{"formula": "Ge5SSe3Te", "sg": "R3m", "case": "+0.5% (0001) biaxial strain", "xc": "DFT-r2SCAN", "volume [Å³ per atom]": 24.0}
{"formula": "NbTaAu2Ag4S8", "sg": "P-4m2", "xc": "WC", "calculated minimum vertical band gap [eV]": 1.440}
{"formula": "CsRbCa2P2", "sg": "P4mm", "xc": "PET-OMat-S (machine-learned potential)", "wavenumber of the lowest-lying optical phonon at the Brillouin zone centre (negative if imaginary) [cm^-1]": 48.11}
{"formula": "Pt3YP", "sg": "P4mm", "case": "-3% (001) biaxial strain", "xc": "MS-PBEl", "density of electronic states g(E) within roughly 0.2 eV on either side of the Fermi level [states/eV per atom]": 0.353, "strain energy [meV per atom]": 32.24, "mean biaxial stress (tension positive) [GPa]": -10.82}
{"formula": "BeRb2Cs2P2", "sg": "R-3m", "xc": "r²SCAN+D4", "me* [m_0]": 0.33}
{"formula": "PdV2SrO8", "sg": "P-3", "xc": "DFT-PBEsol", "stiffness matrix element C13 [GPa]": 37.00, "stiffness matrix element C33 [GPa]": 97.72, "stiffness matrix element C44 [GPa]": 43.47, "Poisson's ratio from the Hill-averaged bulk and shear moduli": 0.204, "longitudinal sound velocity vl (polycrystalline) [km/s]": 4.217, "transverse sound velocity vt of the polycrystalline aggregate [km/s]": 2.572}
{"formula": "lanthanum yttrium oxide", "sg": "P-3m1", "case": "uniaxially strained by +1% along [0001]", "xc": "DFT-PBEsol", "remark": "without LO-TO splitting", "highest Γ-point phonon frequency [cm^-1]": 538}
{"formula": "Fe3Al", "sg": "Fm-3m", "xc": "DFT (LDA)", "magnetization M [μB per atom]": 1.50, "measured": "saturation moment per atom 1.3 μB"}
{"formula": "cubic tungsten trioxide", "case": "under +2.25% shear between [001] and [110]", "xc": "HISS+SOC", "wavenumber of the lowest-lying optical phonon at the Brillouin zone centre (negative if imaginary) [cm^-1]": -297.8}
{"formula": "RhRuSrAs2", "sg": "I-4m2", "xc": "DFT-HSE06", "stiffness matrix element C33 [GPa]": 91.07, "stiffness matrix element C44 [GPa]": 22.22, "Poisson's ratio from the Hill-averaged bulk and shear moduli": 0.290, "longitudinal sound velocity vl (polycrystalline) [km/s]": 4.389, "transverse sound velocity vt of the polycrystalline aggregate [km/s]": 2.385, "elastic-constant Debye temperature TD [K]": 293.0}
{"formula": "PtTeS", "sg": "P3m1", "xc": "rVV10", "remark": "doubtful: the cell and its end members may not have kept one structure", "PtS2–PtTe2 mixing energy (P-3m1 endmembers as reference) [meV per atom]": 42.08}
{"formula": "Au2Cu", "sg": "C2/m", "case": "using the PdAu2 cell parameters", "xc": "EAM (force field)", "remark": "without LO-TO splitting", "highest Γ-point phonon frequency [cm^-1]": 142}
{"formula": "AlIn5P4As2", "sg": "P3m1", "case": "(0001)-plane biaxial strain: +2.4%, cell clamped out of plane", "xc": "DFT-HSE06", "calculated minimum vertical band gap [eV]": 1.042, "strain energy [meV per atom]": 14.48, "mean biaxial stress (tension positive) [GPa]": 3.575}
{"formula": "Cu3Pd4", "sg": "R3", "xc": "DFT-r2SCAN", "formation energy [eV per atom]": -0.09}
{"formula": "ZnAg2Hf", "sg": "Fm-3m", "xc": "SCAN", "formation energy [eV per atom]": -0.05}
{"formula": "GaIn2Te2Se", "sg": "P-3m1", "xc": "HSEsol", "volume [Å³ per atom]": 25.7}
{"formula": "Ni2WCu", "sg": "P4/mmm", "xc": "HSE03", "calculated band gap Eg [eV]": 0.00}
{"formula": "scheelite lutetium niobate", "sg": "I41/a", "case": "(001)-plane biaxial strain: +1%, cell clamped out of plane", "xc": "DFT-PBEsol", "remark": "without LO-TO splitting", "highest Γ-point phonon frequency [cm^-1]": 774}
{"formula": "AlPt2TiLa", "sg": "I-4m2", "case": "using the SrTiPt2Al cell parameters", "xc": "PBEsol+SOC", "density of electronic states g(E) within roughly 0.2 eV on either side of the Fermi level [states/eV per atom]": 1.035}
{"formula": "Mg4CsP3", "sg": "P4/mmm", "xc": "DFT-PBEsol", "stiffness matrix element C13 [GPa]": 10.95, "stiffness matrix element C33 [GPa]": 45.41, "stiffness matrix element C44 [GPa]": 11.97, "Poisson's ratio from the Hill-averaged bulk and shear moduli": 0.220, "longitudinal sound velocity vl (polycrystalline) [km/s]": 4.700, "transverse sound velocity vt of the polycrystalline aggregate [km/s]": 2.817}
{"formula": "Zr3CdN4", "sg": "I4/mmm", "xc": "DFT-PBEsol", "K0 [GPa]": 237}
{"formula": "L12 Pd3Ti", "case": "+1.5% (111) biaxial strain", "xc": "SevenNet-l3i5 (machine-learned potential)", "wavenumber of the lowest-lying optical phonon at the Brillouin zone centre (negative if imaginary) [cm^-1]": -34.83}
{"formula": "monoclinic TaBiBa2O6", "case": "+2% [001] uniaxial strain, lateral dimensions fixed", "xc": "HSE06+BSE", "index of refraction n at a wavelength of 589 nm accounting for electron-hole attraction": 2.467}
{"formula": "alpha-tin", "sg": "Fd-3m", "xc": "DFT-r2SCAN", "remark": "without LO-TO splitting", "highest Γ-point phonon frequency [cm^-1]": 189, "measured": "Sn (diamond cubic (alpha-Sn), Fd-3m): highest zone-centre phonon 198 cm⁻¹ (film, 300 K, Raman spectroscopy)"}
{"formula": "Sn4SrSe5", "sg": "Immm", "xc": "DFT-r2SCAN", "volume [Å³ per atom]": 28.2}
{"formula": "IrTaGe", "sg": "P-6m2", "case": "using the HfIrGe cell parameters", "xc": "DFT-HSE06", "density of electronic states g(E) within roughly 0.2 eV on either side of the Fermi level [states/eV per atom]": 0.158, "average band velocity magnitude at EF [10⁵ m/s]": 4.519}
{"formula": "SiSe", "sg": "P-1", "xc": "HSE06+D3(BJ)", "remark": "doubtful", "calculated band gap Eg [eV]": 0.34}
{"formula": "beta-lithium aluminide", "case": "+0.75% (110) biaxial strain", "xc": "DFT-r2SCAN", "volume [Å³ per atom]": 16.2}
{"formula": "β-mercury sulfide", "sg": "F-43m", "case": "+3% (001) biaxial strain", "xc": "optPBE-vdW", "calculated band gap Eg [eV]": 0.00, "measured": "HgS (F-43m): optical gap 0.54 eV (film, absorption edge from transmission and reflection)"}
{"formula": "CoRh2Hf", "sg": "P4/mmm", "xc": "DFT-PBEsol", "stiffness matrix element C12 [GPa]": 159.7, "stiffness matrix element C13 [GPa]": 191.8, "stiffness matrix element C33 [GPa]": 342.8, "stiffness matrix element C44 [GPa]": 151.7, "maximum local spin moment [Bohr magnetons]": 0.477, "Poisson's ratio from the Hill-averaged bulk and shear moduli": 0.287}
{"formula": "LiCuGa2Se4", "sg": "I-4", "case": "+0.75% uniaxial strain along [110]", "xc": "DFT-r2SCAN", "static dielectric constant ε0": 9.6}
{"formula": "NbTiAs", "sg": "P4/nmm", "xc": "AM05", "remark": "doubtful: it includes the strain energy of another functional's geometry", "formation energy [eV per atom]": -0.69}